Simulation summary

PET-MAD-S 1.6+D3(BJ) (machine-learned potential) run on Rb5PBr2 (P4/mmm) finished: shear modulus (Hill average) = 5.98 GPa, Young's modulus (Hill average) = 14.51 GPa, elastic constant C11 = 20.51 GPa, elastic constant C12 = -1.27 GPa, elastic constant C13 = 3.46 GPa, elastic constant C33 = 25.31 GPa
PET-MAD-S 1.6 (machine-learned potential) run on YScN2 (P4/mmm) finished: shear modulus (Hill average) = 135.8 GPa, Young's modulus (Hill average) = 318.2 GPa, elastic constant C11 = 338.7 GPa, elastic constant C12 = 75.00 GPa, elastic constant C13 = 70.04 GPa, elastic constant C33 = 346.9 GPa
PET-MAD-S 1.6 (machine-learned potential) run on WRuN2 (P63/mmc) finished: shear modulus (Hill average) = 85.17 GPa, Young's modulus (Hill average) = 233.9 GPa, elastic constant C11 = 406.8 GPa, elastic constant C12 = 252.1 GPa, elastic constant C13 = 254.1 GPa, elastic constant C33 = 435.7 GPa
SevenNet-l3i5 (machine-learned potential) run on CeNO4 (I4_1/amd) finished: shear modulus (Hill average) = 27.68 GPa, Young's modulus (Hill average) = 76.14 GPa, elastic constant C11 = 192.3 GPa, elastic constant C12 = 6.25 GPa, elastic constant C13 = 75.68 GPa, elastic constant C33 = 260.0 GPa
MACE-MPA-0+D3(BJ) (machine-learned potential) run on BaMgTi2O6 (Pmm2) finished: shear modulus (Hill average) = 39.66 GPa, Young's modulus (Hill average) = 97.58 GPa, Poisson's ratio (Hill average) = 0.230, longitudinal speed of sound in a polycrystal = 5.042 km/s, transverse speed of sound in a polycrystal = 2.985 km/s, elastic Debye temperature = 416.7 K
DFT-PBE run on InP finished: shear modulus (Hill average) = 31.33 GPa, Young's modulus (Hill average) = 79.97 GPa, elastic constant C11 = 86.95 GPa, elastic constant C12 = 45.87 GPa, elastic constant C44 = 41.58 GPa [observed: shear modulus = 34 GPa, Young's modulus = 92 GPa (zincblende, single crystal, 300 K, any direction within (111) plane, derived from measured elastic constants, ultrasound velocity), C11 = 101.1 GPa, C12 = 56.1 GPa, C44 = 45.5 GPa]
MACE-MPA-0 (machine-learned potential) run on HfNb (C2/m) finished: shear modulus (Hill average) = 27.00 GPa, Young's modulus (Hill average) = 75.11 GPa
GFN1-xTB (tight binding) run on WTiS2Se2 (P-6m2) finished: shear modulus (Hill average) = 19.74 GPa, Young's modulus (Hill average) = 52.64 GPa, elastic constant C11 = 130.3 GPa, elastic constant C12 = 39.22 GPa, elastic constant C13 = 21.67 GPa, elastic constant C33 = 72.26 GPa
PET-OMat-S (machine-learned potential) run on Sc7GaN8 (R-3m) finished: shear modulus (Hill average) = 121.9 GPa, Young's modulus (Hill average) = 303.3 GPa, elastic constant C11 = 393.3 GPa, elastic constant C12 = 114.2 GPa, elastic constant C13 = 88.80 GPa, elastic constant C33 = 407.4 GPa
PET-OMAD-S (machine-learned potential) run on Au finished: shear modulus (Hill average) = 17.57 GPa, Young's modulus (Hill average) = 50.86 GPa, elastic constant C11 = 176.6 GPa, elastic constant C12 = 152.9 GPa, elastic constant C44 = 22.93 GPa, Poisson's ratio (Hill average) = 0.447 [observed: shear modulus = 28.2 GPa (polycrystal), Young's modulus = 79 GPa, C11 = 186 GPa (fcc, single crystal, 298 K), C12 = 162 GPa (cubic, single crystal, 298 K, adiabatic), C44 = 42 GPa (fcc), Poisson's ratio = 0.44 (fcc)]
DFT (LDA) run on AlBP2 (R3m) finished: shear modulus (Hill average) = 73.86 GPa, Young's modulus (Hill average) = 181.6 GPa, elastic constant C11 = 203.7 GPa, elastic constant C12 = 50.04 GPa, elastic constant C13 = 54.98 GPa
SevenNet-0 (machine-learned potential) run on Sc2RuFeO6 (R3) finished: shear modulus (Hill average) = 49.31 GPa, Young's modulus (Hill average) = 133.0 GPa, elastic constant C11 = 219.8 GPa, elastic constant C12 = 130.3 GPa, elastic constant C13 = 112.5 GPa, elastic constant C33 = 182.2 GPa
MACE-MPA-0 (machine-learned potential) run on SrMgO2 (Pnma) finished: shear modulus (Hill average) = 48.52 GPa, Young's modulus (Hill average) = 120.5 GPa, highest zone-centre vibration of the computed cell = 635.5 cm⁻¹, Poisson's ratio (Hill average) = 0.242, longitudinal speed of sound in a polycrystal = 5.840 km/s, transverse speed of sound in a polycrystal = 3.407 km/s
DFT-PBEsol run on SnSi3 (P3m1) finished: shear modulus (Hill average) = 42.27 GPa, Young's modulus (Hill average) = 106.4 GPa, elastic constant C11 = 131.3 GPa, elastic constant C12 = 51.39 GPa, elastic constant C13 = 32.32 GPa, elastic constant C33 = 168.7 GPa
DFT-PBE run on K8SeS3 (Pm-3m) finished: shear modulus (Hill average) = 9.32 GPa, Young's modulus (Hill average) = 23.78 GPa, elastic constant C11 = 32.81 GPa, elastic constant C12 = 10.14 GPa, elastic constant C44 = 8.17 GPa
PET-OMAD-S (machine-learned potential) run on YGaGe (P-62m) finished: shear modulus (Hill average) = 22.40 GPa, Young's modulus (Hill average) = 60.74 GPa, elastic constant C11 = 94.31 GPa, elastic constant C12 = 72.18 GPa, elastic constant C13 = 47.88 GPa, elastic constant C33 = 108.3 GPa